First-principles data

scheelite-type VScO4, +1.5% biaxial strain in the (001) plane by GW (G0W0@r2SCAN) -> calculated direct band gap 4.040 eV; vs experimental value: unstrained VScO4 (I41/amd): optical gap 3.49 eV (77 K, lowest band of the luminescence excitation spectrum)